a learned potential, on a structure that the potential relaxed and DFT didn't gives Nb6La4O19 (I23) a volume after relaxation with a machine-learning interatomic potential instead of DFT of 12.76 A^3/atom, an energy of formation ΔEf from a machine-learned interatomic potential at the geometry optimized with that potential rather than DFT of -3.195 eV atom⁻¹ and a MLIP energy above competing phases (MLIP-relaxed structure, no DFT relaxation) of 100 meV atom⁻¹.

r2SCAN predicts that IrBiSb (P21/c) has a density of 12.19 g/cc, an energy relative to competing phases of -17 meV atom⁻¹ and an atomization energy per atom of 4.25 eV atom⁻¹.

r2SCAN gives SnSr3OSe4 (Pca21) a density of 4.89 g/cc, an energy relative to competing phases of 21 meV atom⁻¹ and an atomization energy per atom of 4.35 eV atom⁻¹.

r²SCAN+rVV10 gives SnAsS (P-3m1) a magnetization M of 0.00 Bohr magnetons per atom.

r²SCAN+rVV10 gives BiAs (bismuth arsenide) (C2/m) a density of 8.25 g/cc, an energy relative to competing phases of 54 meV atom⁻¹, an atomization energy per atom of 2.78 eV atom⁻¹ and a Fermi-level density of states of 0.11 per eV per atom.

r²SCAN+rVV10 predicts that Au2SbSe3 (C2/m) (no spin) has a density of 8.29 g/cc and an atomization energy per atom of 3.19 eV atom⁻¹.

r2SCAN gives Al2Cu7MnSi2 (P2/c) a K0 of 129 GPa.

r2SCAN gives AlFe8(12-32) surface (R-3) an electron work function of 3.78 eV.

PBEsol predicts that Pd5Te (P6322) has a K0 of 179 GPa.

the RPA on a reaction (on r²SCAN's orbitals) gives CdAg2SiTe2Se2 (C2) a ΔE (RPA) for Se(s) loss of 0.56 eV per Se atom.

r2SCAN gives NiO (nickel oxide) (P63/mmc) a maximum local magnetic moment of 1.57 μB, a saturation magnetic polarisation Js of 0.00 T and an energy advantage of parallel spin alignment over the best alternative arrangement of -156 meV per magnetic atom. Measurements on NiO (rocksalt (cubic), antiferromagnetic, Fm-3m) find an ordered moment of 1.77 μB (for Ni).

r2SCAN gives HfNiNd2As2F4(11-20) surface (P3m1) (no spin) a surface formation energy of 1.27 J m⁻².

r2SCAN gives B6As (Cmcm) a ΔEf of -0.19 eV atom⁻¹.

r2SCAN gives Cr2InSi (P1) a mean atomic volume of 16.2 A^3/atom.

r2SCAN gives Be4Pd3Co2 (I4/mmm) (remark: the magnetic order is undecided) a magnetization M of 0.37 Bohr magnetons per atom.

r²SCAN+rVV10 predicts that Hf3Te5 (C2/m) (no spin) has a mean atomic volume of 28.7 A^3/atom.

PBEsol+DMFT at 600 K with a fixed double counting, paramagnetic predicts that K5Ti6Te12 (Pm) has a paramagnetic DMFT band gap of 0.0 eV, an effective mass enhancement from dynamical mean-field theory of 1.66, a Sommerfeld coefficient γ per formula unit from DMFT of 116.7 mJ/(mol K²), a highest DMFT-calculated instantaneous local moment along the quantization axis of 1.67 μB and a largest long-time local moment (z component, paramagnetic DMFT) of 0.68 μB.

r²SCAN+rVV10 predicts that LiBr (F-43m) has a modulus of elasticity in shear of 7 GPa and a Young's modulus (Y) of 19 GPa. In experiments on LiBr (NaCl structure, Fm-3m), the Young's modulus is 37.67 GPa (polycrystal, 298 K, Voigt-Reuss-Hill average of single-crystal constants, from single-crystal elastic constants). In experiments on LiBr (rock salt, Fm-3m), the shear modulus is 15.06 GPa (295 K, Hill average of single-crystal elastic constants, ultrasonic pulse).

r²SCAN+rVV10 predicts that ZrZnTe3 (Pm) has a mean atomic volume of 30.2 A^3/atom.

r2SCAN gives Ti2AlAgO6 (C2/m) a mean atomic volume of 10.9 A^3/atom.

r2SCAN predicts that AgPd6V(110) surface (Fm-3m) has a surface formation energy of 1.61 J m⁻².

r2SCAN predicts that NaNbO3 (sodium niobate) (I4/m) has a calculated Eg of 4.05 eV. When NaNbO3 (Pbcm) is measured, the band gap is 3.4 eV (approximate typical value).

a learned potential, on a structure that the potential relaxed and DFT didn't predicts that In2PdSe4 (I-42d) has a volume after relaxation with a machine-learning interatomic potential instead of DFT of 29.33 A^3/atom, an energy of formation ΔEf from a machine-learned interatomic potential at the geometry optimized with that potential rather than DFT of -0.405 eV atom⁻¹ and a MLIP energy above competing phases (MLIP-relaxed structure, no DFT relaxation) of 190 meV atom⁻¹.

r2SCAN predicts that TiPtEuTe5 (Cmmm) (remark: the magnetic order is undecided) has a magnetization M of 0.00 Bohr magnetons per atom.

r2SCAN predicts that the (111) surface of Co3Si5 (P-4n2) (remark: perhaps lowered by a distortion) has a surface formation energy of 0.83 J m⁻².

r²SCAN+U predicts that AlCuLa2O6(001) surface (P21/c) has a surface formation energy of 1.42 J m⁻².

r2SCAN predicts that RuCaSiO5 (C2/c) has a ΔEf of -2.46 eV atom⁻¹.

r2SCAN gives Ca2GaSnN3 (P21/c) a density of 4.94 g/cc, an energy relative to competing phases of 61 meV atom⁻¹ and an atomization energy per atom of 4.23 eV atom⁻¹.

r2SCAN gives AgPd2S3 (P-3m1) a ΔEf of -0.32 eV atom⁻¹.

r²SCAN+U+rVV10 gives SnNi2O5 (Cc) a mean atomic volume of 10.3 A^3/atom.

r²SCAN+rVV10 predicts that Y2MnBBi (Cmce) has a mean atomic volume of 21.2 A^3/atom.

HSE06 predicts that Zn2MgSe3 (Cc) has a calculated Eg (direct) of 2.79 eV.